| formula | symmetry | case | measured | functional | remark | result |
|---|---|---|---|---|---|---|
| orthorhombic Bi$_3$Sc$_4$Se | No. 65 | Cmmm atomic arrangement | - | r2SCAN | - | volume 26 Å³ per atom |
| monoclinic ordered Hf$_{0.5}$Zr$_{0.25}$Ti$_{0.25}$Se$_2$ | No. 3 | under biaxial strain of -1.6% in the (100) plane | - | r2SCAN+D3(BJ) | - | volume 24 Å³ per atom |
| hexagonal PtCo$_7$ | No. 187 | - | - | r2SCAN | - | density 11.10 g/cm³; mean distance to the nearest neighbour 2.479 Å; lattice constant a 5.081 Å; lattice constant c 4.067 Å; mean distance from the Pt site to its 12 nearest neighbours 2.541 Å |
| CoGa2S4 | I-4 | spins up-up-down | - | HSE06 | doubtful: the k-mesh, or the interpolation on it, may be too coarse | energy relative to the parallel start 0.931 meV per Co atom |
| cubic PuSi | No. 225 | - | - | LDA | not the ground state | formation energy 0.0 eV per atom |
| tetragonal RhAuBaP$_2$ | No. 119 | - | - | PBEsol | without LO-TO splitting | highest zone-center phonon frequency 289 cm⁻¹ |
| orthorhombic Ga$_5$P$_3$Se$_3$ | No. 25 | - | - | r2SCAN | - | hole mass (harmonic mean over directions) 0.622 m_e |
| C20H10I8O4 | P-1 | - | - | rVV10 | - | elastic Debye temperature 169.1 K |
| rhombohedral Al$_2$Co$_4$FeW | No. 166 | - | - | r2SCAN | - | formation energy -0.3 eV per atom |
| Ca2CrP3 | P-1 | -3% biaxial strain in the (001) plane | - | r2SCAN+rVV10 | - | volume 19 Å³ per atom |
| Ca2BiNbO6 | C2/m | -2% uniaxial strain along [010] | - | LDA | - | theoretical smallest direct gap 2.043 eV |
| trigonal CrMo$_2$NbN$_4$ | No. 156 | P3m1 ordering, 4% unlike pairs | - | SevenNet-0 (machine-learned potential) | - | formation energy -0.5 eV per atom |
| trigonal ordered In$_{0.5}$Ga$_{0.5}$P$_{0.75}$As$_{0.25}$ | No. 156 | - | - | WC | doubtful: the gap is so narrow that the bands may be crossed or inverted | theoretical smallest direct gap 0.122 eV |
| cubic AuPd$_4$Tb | No. 216 | - | - | SevenNet-0 (machine-learned potential) | - | shear modulus (Hill average) 29.50 GPa; Young's modulus (Hill average) 82.35 GPa; elastic constant C11 160.6 GPa; elastic constant C12 117.1 GPa; elastic constant C44 36.19 GPa; Poisson's ratio (Hill average) 0.396 |
| KNaNpCl6 | Cm | - | - | N12-SX | - | theoretical band gap 3.7 eV |
| β-CuCNS | No. 160 | under biaxial strain of -2% in the (10-10) plane | - | PET-OMat-S (machine-learned potential) | - | energy relative to the unstrained cell 5.784 meV/atom; mean in-plane stress, positive in tension -2.678 GPa |
| tetragonal TiCu$_2$Ag$_2$S$_4$ | No. 121 | - | - | PBEsol | - | volume 19 Å³ per atom |
| rhombohedral ordered GaP$_{0.2}$As$_{0.8}$ | No. 166 | cell parameters taken from In$_5$PAs$_4$ | - | PBEsol | - | density of states within about 0.2 eV of the Fermi level 0.660 states/eV per atom |
| orthorhombic MnMgO$_3$ | No. 63 | - | - | PBEsol | not the ground state | volume 14 Å³ per atom |
| cubic TiSb | No. 198 | - | TiSb (P63/mmc): formation enthalpy -127 kJ/mol (give or take 0.025, at 298 K, by direct synthesis calorimetry) | optB88-vdW | doubtful: it includes the strain energy of another functional's geometry | formation energy -0.3 eV per atom |
| cubic Li$_3$Mg | No. 221 | cell parameters taken from MgGa$_3$ | - | HSE06 | - | theoretical band gap 0.0 eV |
| monoclinic ordered AlAs$_{0.125}$P$_{0.375}$Sb$_{0.5}$ | No. 5 | - | - | PBEsol | - | formation energy -0.3 eV per atom |
| triclinic MnPbLi$_2$Cl$_6$ | No. 2 | up-up-down magnetic order | - | HSE06+SOC | - | theoretical band gap 3.9 eV |
| Ni6GaAl5 | Cmmm | - | - | HSE06 | - | density of states within about 0.4 eV of the Fermi level 0.310 states/eV per atom |
| trigonal RuCoFeGe | No. 156 | P3m1 ordering, 67% unlike pairs | - | HSE06 | - | theoretical band gap 0.0 eV |
| tetragonal Co$_3$Rh$_2$ | No. 139 | - | - | PBEsol | - | lattice constant a 2.597 Å; lattice constant c 17.39 Å; density 10.83 g/cm³; mean distance to the nearest neighbour 2.483 Å |
| Ti8NiCd3 | P4/mmm | - | - | PET-OMat-S (machine-learned potential) | - | elastic constant C44 66.26 GPa; Poisson's ratio (Hill average) 0.316; longitudinal speed of sound in a polycrystal 4.818 km/s; transverse speed of sound in a polycrystal 2.502 km/s; elastic Debye temperature 320.6 K |
| YZnPb | P63/mmc | - | - | PET-OMAD-S (machine-learned potential) | - | volume 23 Å³ per atom |
| rhombohedral MnBaS$_2$O$_8$ | No. 148 | - | - | M06-SX | - | largest spin moment on one atom 4.671 μB |
| trigonal V$_3$TaTi$_2$C$_4$ | No. 164 | - | - | PBEsol | - | volume 11 Å³ per atom |
| Nb12AlSi5C6 | P-62m | - | - | LDA | - | density of states within about 0.4 eV of the Fermi level 0.395 states/eV per atom |
| trigonal Mo$_4$Hf$_5$ | No. 164 | - | - | AM05 | - | density of states within about 0.2 eV of the Fermi level 1.150 states/eV per atom |